Calculations on hexagonal tungsten carbide (space group P$\bar{6}$m2) with DFT-PBEsol (remark: without LO-TO splitting) yield a top zone-centre optical mode of 620 cm⁻¹.
Calculations on BeZn$_{2}$S$_{3}$ (space group P3m1) with PET-OMAD-S (machine-learned potential) (remark: without LO-TO splitting) yield a top zone-centre optical mode of 587 cm⁻¹.
Calculations on TiNbMoAl (space group F$\bar{4}$3m) with DFT-r2SCAN (remark: without LO-TO splitting) yield a top zone-centre optical mode of 334 cm⁻¹.
Calculations on AgPdSn$_{2}$ (space group P$\bar{3}$m1) with DFT-r2SCAN (remark: without LO-TO splitting) yield a top zone-centre optical mode of 186 cm⁻¹.
When PbF2 (Fm-3m) at ambient pressure is measured, the highest zone-centre phonon is 257 cm⁻¹ (300 K, Raman scattering). Calculations on PbF2 (space group Fm-3m) (at 5 GPa) with PET-OMAD-S (machine-learned potential) (remark: without LO-TO splitting) yield a top zone-centre optical mode of 268 cm⁻¹.
Calculations on A15 V3Ir (space group Pm-3n) with DFT-PBEsol (remark: without LO-TO splitting) yield a top zone-centre optical mode of 334 cm⁻¹.
With DFT-r2SCAN, we obtain for L12 PdCu3 (space group Pm-3m) (+1.6% biaxial strain in the (001) plane, other dimensions held) (remark: without LO-TO splitting) a top zone-centre optical mode of 226 cm⁻¹.
With PET-OMAD-S (machine-learned potential), we obtain for dimanganese boride (space group I4/mcm) (remark: without LO-TO splitting) a top zone-centre optical mode of 620 cm⁻¹.
With DFT-PBEsol, we obtain for Li$_{2}$PtAl (space group F$\bar{4}$3m) (remark: without LO-TO splitting) a top zone-centre optical mode of 447 cm⁻¹.
With PET-OMat-S (machine-learned potential), we obtain for half-Heusler LuNiSb (space group F-43m) (remark: without LO-TO splitting) a top zone-centre optical mode of 187 cm⁻¹.
Calculations on yttrium thiophosphate (space group I$\bar{4}$) with DFT-PBEsol (remark: without LO-TO splitting) yield a top zone-centre optical mode of 537 cm⁻¹.
Calculations on Ta3NbC2 (space group P3m1) with PET-MAD-S 1.6 (machine-learned potential) (remark: without LO-TO splitting) yield a top zone-centre optical mode of 611 cm⁻¹.
With DFT-PBEsol, we obtain for ScInN$_{2}$ (space group P$\bar{4}$m2) (remark: without LO-TO splitting) a top zone-centre optical mode of 589 cm⁻¹.
With DFT-PBEsol, we obtain for Cd$_{2}$STe (space group P$\bar{4}$m2) (remark: without LO-TO splitting) a top zone-centre optical mode of 235 cm⁻¹.
With DFT-r2SCAN, we obtain for TiW$_{2}$Al (space group P4/mmm) (remark: without LO-TO splitting) a top zone-centre optical mode of 359 cm⁻¹.
With DFT-PBEsol, we obtain for TiPdGe (space group F$\bar{4}$3m) (at p = 10 GPa) (remark: without LO-TO splitting) a top zone-centre optical mode of 279 cm⁻¹.